Computed values

When NiCu2Zn in P4/mmm is calculated with PET-OMat-S (machine-learned potential), the volume is 12 Å³ per atom. In experiments on it, the volume is 12.01 Å³/atom (diffraction).

We ran PET-MAD-S 1.6 (machine-learned potential) on rhombohedral PbSnSSe in R3̄m and found that its volume is 27 Å³ per atom.

We ran GGA-PBEsol on Mg2CdZnTe2Se2 in Pmm2 and found that its volume is 29 Å³ per atom.

When orthorhombic Ta₅Al in Cmmm is calculated with PET-OMat-S (machine-learned potential), the volume is 18 Å³ per atom.

When Ti2SiSn in I-4m2 is calculated with GGA-PBEsol, the volume is 17 Å³ per atom.

When GaAlPAs in R3m (-1% uniaxial strain along [0001]) is calculated with r²SCAN, the volume is 21 Å³ per atom.

When rhombohedral Si₃H₁₂GaN in R3m is calculated with vdW-DF2, the volume is 13 Å³ per atom.

When hexagonal K₂HfH₆ in P6̄2m is calculated with rSCAN, the volume is 12 Å³ per atom.

When monoclinic Ga₂Al₂N₃Sb in Cm is calculated with GGA-PBEsol, the volume is 15 Å³ per atom.

We ran PET-OMAD-S (machine-learned potential) on orthorhombic SiO₂ in Ama2 and found that its volume is 15 Å³ per atom. In the lab, SiO2 (P3221) shows a volume of 12.56 Å³/atom (diffraction).

When PdAg5 in Cmmm is calculated with r2SCAN+D3(BJ)-ATM, the volume is 17 Å³ per atom.

We ran PET-OMat-S (machine-learned potential) on rhombohedral Pb₃MgPtTe₅ in R3m and found that its volume is 30 Å³ per atom.

We ran r²SCAN on rhombohedral Na₂MgC₂O₆ in R3̄m and found that its volume is 10 Å³ per atom. Measurements on Na2MgC2O6 (R-3) find a volume of 10.52 Å³/atom (diffraction).

When tetragonal AgCd₂AlTe₄ in I4̄2m (biaxial ε∥ = +3%, (001) plane) is calculated with r2SCAN+D3(BJ)-ATM, the volume is 33 Å³ per atom.

When tetragonal KNi₂Se₂ in I4/mmm (at 8 GPa) is calculated with HISS (remark: doubtful: it relaxed to a cell whose proportions differ from the given one's by over 8%), the volume is 17 Å³ per atom. Measurements on KNi2Se2 (I4/mmm) at ambient pressure find a volume of 20.49 Å³/atom (300 K, diffraction).

We ran GGA-PBEsol on orthorhombic HfO₂ in Pmn2₁ and found that its volume is 11 Å³ per atom. In experiments on HfO2 (P21/c), the volume is 11.53 Å³/atom (diffraction).

When orthorhombic Ta₂AuAl in Cmm2 is calculated with TM, the volume is 17 Å³ per atom.

We ran HSE06 on rhombohedral CdHfO₃ in R3̄ and found that its volume is 13 Å³ per atom.

We ran r²SCAN on tetragonal In₄PAsSb₂ in I4̄ and found that its volume is 31 Å³ per atom.

We ran LDA on cubic CsBH₄ in F4̄3m and found that its volume is 15 Å³ per atom.

When trigonal InAl₃P₃Sb in P3m1 is calculated with sX-LDA, the volume is 23 Å³ per atom.

When rhombohedral Cs₃K₂AgSb₂ in R3̄m (biaxial ε∥ = -1.5%, (0001) plane) is calculated with HSE06, the volume is 41 Å³ per atom.

We ran GGA-PBEsol on CdZnTe2 in Cm and found that its volume is 31 Å³ per atom.

We ran GGA-PBEsol on orthorhombic MnFePt in Imm2 (remark: not the ground state) and found that its volume is 13 Å³ per atom.